Within DFT-PBEsol, MnP-type NiSi (uniaxially strained by -2% along [100]) is found to have a cell volume per atom of 11.7 Å^3/atom. In experiments on unstrained NiSi (Pnma), the volume is 12.10 Å³/atom (diffraction).

Within DFT-PBEsol, wurtzite CdS is found to have a cell volume per atom of 24.8 Å^3/atom. Experimentally, CdS (P63mc) has a volume of 25.12 Å³/atom (diffraction).

Zn₂SiO₄-II (under 9 GPa) was studied in DFT (r2SCAN), where its cell volume per atom equals 10.7 Å^3/atom. Experimentally, Zn2SiO4 (R-3) at ambient pressure has a volume of 12.42 Å³/atom (diffraction).

Within DFT (r2SCAN), Bi₂S₂Se [Immm] is found to have a cell volume per atom of 30.2 Å^3/atom.